Simulation summary

Q: What does PET-OMat-S (machine-learned potential) give for NiCuSe2S2 (P2/m)?
A: The lowest optical phonon at the zone centre (negative if imaginary) is 37.63 cm⁻¹.

Task: estimate the LDA result for the (10-10) surface of HfTiC2 (R-3m) (5.5 Å film) (remark: doubtful: it includes the strain energy of another functional's geometry).
Answer: surface energy 4.47 J/m²

Task: estimate the LDA result for O substituting for N (site 1 of 3) in ZrTi4N5 (Immm) (10% O).
Answer: density of states within about 0.4 eV of the Fermi level 0.413 states/eV per atom

Task: estimate the PET-MAD-S 1.6 (machine-learned potential) result for ordered Zr₀.₅Ti₀.₅WN(0 1 0) (Amm2) (14.1 Å thick film) (remark: doubtful: the cells may differ in a second way, such as a distortion that only some of them made, so their differences needn't come from the stated change).
Answer: surface energy 2.55 J/m²

Q: What does HSE06@PBE give for GaInS₃ (Cc)?
A: The computed band gap is 2.31 eV.
Experiment gives GaInS3 (P61) a band gap of 2.73 eV (imaging spectroscopic ellipsometry).

Q: What does PET-MAD-S 1.6 (machine-learned potential) give for marcasite-type ruthenium diantimonide(0 1 0) (16.7 Å thick film)?
A: The surface energy is 1.26 J/m².

Task: estimate the r2SCAN result for CoVSi(1 1 0) (F4̄3m) (9.6 Å thick film).
Answer: surface energy 2.96 J/m²

Q: What does HSE06@PBE give for the (11-20) surface of Zn4SSe2Te (P3m1) (6.0 Å film)?
A: The ionization potential is 6.24 eV.

Task: estimate the PBE result for Zn at the Li position in Sr₃LiSbO₆ (R3̄c) (1/4 substitution).
Answer: computed widest gap near the Fermi level 2.839 eV and computed gap between filled and empty levels 0.000 eV

Task: estimate the PBE result for alpha-tin(1 1 1) (H-capped slab of thickness 18.8 Å).
Answer: work function 4.48 eV

Q: What does SevenNet-l3i5 (machine-learned potential) give for F at the O position in Ga₂CO (R3m) (1/7 substitution)?
A: The substitution energy is 0.43 eV.

Task: estimate the HSE06 result for a neutral Pb vacancy in a sheet of PbSiCTe (supercell size: 36 atoms) (remark: doubtful: the step to a band edge, which was taken from another method's bands, may not hold here).
Answer: computed widest gap near the Fermi level 1.196 eV and computed gap between filled and empty levels 1.196 eV

Q: What does r2SCAN give for ordered W₀.₂₅Mo₀.₇₅(1 0 0) (C2/m) (4.4 Å thick film) (remark: doubtful)?
A: The density of states within about 0.2 eV of the Fermi level is 0.862 states/eV per atom.

Task: estimate the PBEsol result for ordered CsK₀.₅Rb₀.₅S₃(0 1 0) (Cm) (15.3 Å thick film).
Answer: ionization potential 4.47 eV

Task: estimate the PBE result for Al₃Li(1 0 0) (I4/mmm) (10.1 Å thick film).
Answer: mean distance to the nearest neighbour 2.803 Å, distance between the film's outermost nuclei 8.706 Å and shortest distance between two atoms 2.742 Å

Task: estimate the PBE+D3(BJ) result for Hf2ZrS4TeSe (Cm).
Answer: bulk modulus 33 GPa